[PET-OMat-S (machine-learned potential)] Ga2AlPAs2 (P3m1), neutral As on the Ga site (AsGa) (next to 4 As), supercell size: 24 atoms, reference: pure elements: defect formation enthalpy ΔHf = 1.89 eV
[GGA-PBE] Ni4InSb (P-6m2), (11-20) surface plane, d_slab = 8.4 Å: calculated energy gap = 0.00 eV
[HSE06 hybrid DFT] Ge2HfN4 (Cc): calculated largest gap near EF = 2.656 eV, calculated E_LUMO − E_HOMO = 2.656 eV
[rev-vdW-DF2] FeSe (P4/nmm), atomically thin sheet, 3 layers thick (remark: doubtful): work function φ = 4.58 eV; vs expt.: FeSe (P4/nmm): work function = 5.05 eV (on the (001) face, by laser photoemission, on a cleaved crystal)
[RPBE] LaLuO3, (11-20) film, about 8 Å thick (on the ordered crystal's own axes), with Y for the outermost La: IP = 4.19 eV
[RPBE] CdHgSTe (P3m1), (11-20) surface plane, d_slab = 6.5 Å (remark: doubtful: it includes the strain energy of another functional's geometry): surface formation energy = 0.03 J m-2
[AM05] ordered Al0.75Ga0.25H3 (R-3m): calculated energy gap = 1.71 eV
[rSCAN] TaVO5 (P21/m), (0 1 0) surface plane, d_slab = 7.4 Å: E_vac − E_CBM = 5.05 eV